Calculated properties

r2SCAN+rVV10 predicts that hafnium telluride (Hf3Te2) (I4/mmm) has a crystal density of 10.60 g/cm³, a cohesive energy of 5.72 eV/atom and a DOS(E_F) of 0.378 per eV per atom. DFT (PBE) predicts that orthorhombic chromium monoboride has an incompressibility of 301 GPa. When it is measured, the bulk modulus is 269 GPa (powder, X-ray diffraction under hydrostatic compression). DFT (r2SCAN) gives U2N2S (P-3m1) a V/N of 17.0 Å³/atom. PBEsol, at 300 K with vibrations predicts that sodium lutetium oxide (NaLuO2) (R-3m) has a PBEsol volume at 300 K including vibrational effects of 13.22 Å³/atom. DFT (r2SCAN) predicts that titanium oxide (Ti5O8) (F-43m) has a crystal density of 4.06 g/cm³, a signed distance to the hull of all other phases (positive above) of 122 meV/atom, a cohesive energy of 6.63 eV/atom and a DOS(E_F) of 0.46 per eV per atom. a test of r2SCAN+U's magnetic order (no splitting calculated) gives alpha-NaVO2 an average altermagnetic splitting ⟨ΔE⟩ from HSE06 of 0.000 eV. DFT (r2SCAN) predicts that cesium silver hafnium fluoride (Cs2Ag3HfF12) (R-3m) has a crystal density of 4.78 g/cm³, a signed distance to the hull of all other phases (positive above) of 38 meV/atom and a cohesive energy of 3.98 eV/atom. DFT (r2SCAN) gives bismuth oxide (Bi7O12) (R-3) a ΔE_f of -1.16 eV/atom. hybrid DFT (HSE06) gives scandium tungsten oxide (ScWO4) (C2/m) a computed minimum direct band gap of 2.08 eV. DFT (r2SCAN) gives manganese nickel zinc boride (Mn4NiZnB4) (Pmm2) a crystal density of 6.92 g/cm³, a signed distance to the hull of all other phases (positive above) of 64 meV/atom, a cohesive energy of 4.74 eV/atom and a DOS(E_F) of 0.40 per eV per atom. DFT (r2SCAN) gives titanium iron nickel germanide (Ti3Fe2NiGe3) (Amm2) a spin polarisation of the current along its most favourable direction of 0.0 %, a max. AM spin splitting of 0.00 eV, a mean altermagnetic spin-splitting energy ⟨ΔE⟩ of 0.000 eV and an energy gain of the most stable altermagnetic configuration over the lowest non-altermagnetic one of -29.9 meV per magnetic atom. DFT (PBE) gives nickel vanadium selenide (NiVSe) (Pnma) (without spin polarization) a ΔE_f of -0.12 eV/atom. DFT (r2SCAN) gives lithium yttrium cobalt oxide (Li2YCo3O8) (R-3m) a V/N of 10.6 Å³/atom. DFT (r2SCAN) predicts that chromium tetraboride (Immm) has a magnetic moment of 0.00 μB per atom. DFT (r2SCAN) gives the Ti-Pt compound TiPt2 (Immm) a computed bandgap energy of 0.00 eV. hybrid DFT (HSE06) gives Cs2Sb2O5 (P4/nmm) a computed minimum direct band gap of 3.56 eV. DFT (PBE) gives TlI-type thallium chloride a computed minimum direct band gap of 2.66 eV. When TlCl (CsCl structure, Pm-3m) is measured, the smallest direct gap is 3.41 eV (4.2 K, X6+ to X6-). DFT (r2SCAN) predicts that WPN3 (P31m) (remark: the magnetic order is undecided) has a maximum on-site magnetic moment of 1.23 Bohr magnetons, a μ_0M of 0.13 T, an absolute DOS spin polarization at E_F of 70 % and a ferromagnetic stabilization energy relative to the lowest competing magnetic order of -15 meV per magnetic atom. DFT (PBE) predicts that potassium tetrachloropalladate(II) (P4/mmm) has a crystal density of 2.50 g/cm³, a signed distance to the hull of all other phases (positive above) of -54 meV/atom and a cohesive energy of 3.02 eV/atom. In the lab, it shows a density of 2.67 g/cm³ (298 K). hybrid DFT (HSE06) gives sodium nickel aluminum oxide (NaNi2AlO6) (C2/m) a computed minimum direct band gap of 2.89 eV. DFT (PBEsol) predicts that protactinium ruthenium silicide (Pa2Ru3Si) (R-3m) has a V/N of 16.7 Å³/atom. r2SCAN+rVV10 predicts that BaRuO2N (Cmcm) has a ΔE_f of -1.36 eV/atom. DFT (r2SCAN) predicts that magnesium tin telluride (Mg4SnTe2) (P3m1) has a crystal density of 3.62 g/cm³, a signed distance to the hull of all other phases (positive above) of 55 meV/atom and a cohesive energy of 2.76 eV/atom. r2SCAN+rVV10 gives sodium indium bromide (NaInBr2) (Cmcm) a magnetic moment of 0.00 μB per atom. hybrid DFT (HSE06) gives cesium tin fluoride (R3m) a computed bandgap energy of 4.13 eV. r2SCAN+U gives cubic perovskite RbUO3 a magnetic moment of 0.00 μB per atom. r2SCAN+U+rVV10 predicts that Li5V2Mo3O10 (P-1) has a ΔE_f of -2.23 eV/atom. r2SCAN+rVV10 gives thallium lead oxide (Tl2PbO2) (Cmcm) a crystal density of 9.65 g/cm³ and a cohesive energy of 3.60 eV/atom. r2SCAN+rVV10 gives bismuth nickel oxide (Bi2Ni5O12) (C2/m) a ΔE_f of -1.10 eV/atom. DFT (PBE) gives niobium iron arsenide (NbFeAs) (P-62m) (without spin polarization) a ΔE_f of -0.40 eV/atom. hybrid DFT (HSE06) predicts that InSiTe3 (R-3) has a computed minimum direct band gap of 1.44 eV and a crystal density of 5.12 g/cm³. DFT (PBE) gives barium pernitride (Pa-3) (without spin polarization) a ΔE_f of -0.26 eV/atom. Measurements on BaN2 (C2/c) find a formation enthalpy of -41 kcal/mol (298 K).